First-principles data

HSE06 predicts that NiCu4 in I4/m (on the lattice of TiCu4) (remark: without LO-TO splitting) has a highest zone-center phonon frequency of 188 cm-1.
PBEsol predicts that Zn5Cu4 in I4/mmm (at 12 GPa) (remark: without LO-TO splitting) has a highest zone-center phonon frequency of 239 cm-1.
r2SCAN gives CsIrTe2 in P63/mmc (remark: without LO-TO splitting) a highest zone-center phonon frequency of 173 cm-1.
PBEsol gives CsAuZnSe2 in Cmme (+2.25% shear strain between [001] and [100]) (remark: without LO-TO splitting) a highest zone-center phonon frequency of 230 cm-1.
r2SCAN gives beta-cristobalite SiO2 in I-42d (-2% uniaxial strain along [110]) (remark: without LO-TO splitting) a highest zone-center phonon frequency of 1130 cm-1. In the lab, unstrained SiO2 (rutile (stishovite), P42/mnm) shows a highest zone-centre phonon of 967 cm⁻¹ (Raman scattering).
r2SCAN gives Al4Sb3Se in Pmm2 (on the lattice of Sc4Sb3Se) (remark: without LO-TO splitting) a highest zone-center phonon frequency of 249 cm-1.
PET-OMat-S (machine-learned potential) gives TaIrSi in F-43m (remark: without LO-TO splitting) a highest zone-center phonon frequency of 284 cm-1.
PET-OMat-S (machine-learned potential) predicts that C54 TiGe2 in Fddd (remark: without LO-TO splitting) has a highest zone-center phonon frequency of 292 cm-1.
r2SCAN predicts that D022 TaNi3 (+1.2% biaxial strain in the (100) plane) (remark: without LO-TO splitting) has a highest zone-center phonon frequency of 253 cm-1.
rVV10 gives HfSSe in Pmn21 (remark: without LO-TO splitting) a highest zone-center phonon frequency of 299 cm-1.
PBEsol gives orthorhombic perovskite yttrium indate (remark: without LO-TO splitting) a highest zone-center phonon frequency of 613 cm-1. When YInO3 (P63cm) is measured, the highest zone-centre phonon is 611 cm⁻¹ (powder, 295 K, Raman).
PBEsol predicts that YTaGa in P4/nmm (remark: without LO-TO splitting) has a highest zone-center phonon frequency of 206 cm-1.
PET-OMat-S (machine-learned potential) predicts that chalcopyrite copper aluminum telluride (-2.4% biaxial strain in the (001) plane, other dimensions held) (remark: without LO-TO splitting) has a highest zone-center phonon frequency of 330 cm-1.
r2SCAN predicts that Ba4PoTe3 in Pm-3m (+2.4% biaxial strain in the (001) plane) (remark: without LO-TO splitting) has a highest zone-center phonon frequency of 100 cm-1.
HSE06 predicts that CuGa3P2S2 in P-4m2 (remark: without LO-TO splitting) has a highest zone-center phonon frequency of 396 cm-1.
PBEsol gives Sr2BiTaO6 in Fm-3m (remark: without LO-TO splitting) a highest zone-center phonon frequency of 835 cm-1.
PBEsol predicts that Ti2Si5C7 in R3m (remark: without LO-TO splitting) has a highest zone-center phonon frequency of 884 cm-1.
r2SCAN+D3(BJ) gives CsMg4PAs2 in P4/mmm (at 1.5 GPa) (remark: without LO-TO splitting) a highest zone-center phonon frequency of 338 cm-1.
PET-OMat-S (machine-learned potential) predicts that CoPdAs in F-43m (on the lattice of RuPdAs) (remark: without LO-TO splitting) has a highest zone-center phonon frequency of 188 cm-1.
PBEsol predicts that CaIr2Al3 in P4/mmm (remark: without LO-TO splitting) has a highest zone-center phonon frequency of 411 cm-1.
r2SCAN predicts that BaAg2GeSSe3 in P1 (+1% uniaxial strain along [100]) (remark: without LO-TO splitting) has a highest zone-center phonon frequency of 364 cm-1.
r2SCAN+D3(BJ)-ATM gives 2H-ScCuO2 (-3% uniaxial strain along [1-100]) (remark: without LO-TO splitting) a highest zone-center phonon frequency of 755 cm-1.
r2SCAN predicts that BeCdZn2S4 in Amm2 (remark: without LO-TO splitting) has a highest zone-center phonon frequency of 485 cm-1.
PET-OMat-S (machine-learned potential) gives KNaAl2Si2 in P4mm (remark: without LO-TO splitting) a highest zone-center phonon frequency of 362 cm-1.
rVV10 predicts that Mo4S3SeTe4 in P3m1 (-0.8% biaxial strain in the (0001) plane) (remark: without LO-TO splitting) has a highest zone-center phonon frequency of 409 cm-1.
PBEsol predicts that MgIr2Sn2 in P-3m1 (-1.5% biaxial strain in the (11-20) plane) (remark: without LO-TO splitting) has a highest zone-center phonon frequency of 318 cm-1.
r2SCAN predicts that ordered Ba0.75Ca0.25 in Cmmm (remark: without LO-TO splitting) has a highest zone-center phonon frequency of 112 cm-1.
PET-OMat-S (machine-learned potential) gives Cu2MgSiS4 in Pc (remark: without LO-TO splitting) a highest zone-center phonon frequency of 496 cm-1.
PET-OMat-S (machine-learned potential) gives ZnHgTe2 in Pmn21 (at 1 GPa) (remark: without LO-TO splitting) a highest zone-center phonon frequency of 175 cm-1.
SOGGA predicts that RhNiP in F-43m (remark: without LO-TO splitting) has a highest zone-center phonon frequency of 365 cm-1.
HSE06 gives Nb3Pd in Pm-3n (remark: doubtful: the k-mesh, or the interpolation on it, may be too coarse; without LO-TO splitting) a highest zone-center phonon frequency of 298 cm-1.
PBEsol gives MgPd2Ga in Cmcm (remark: without LO-TO splitting) a highest zone-center phonon frequency of 307 cm-1.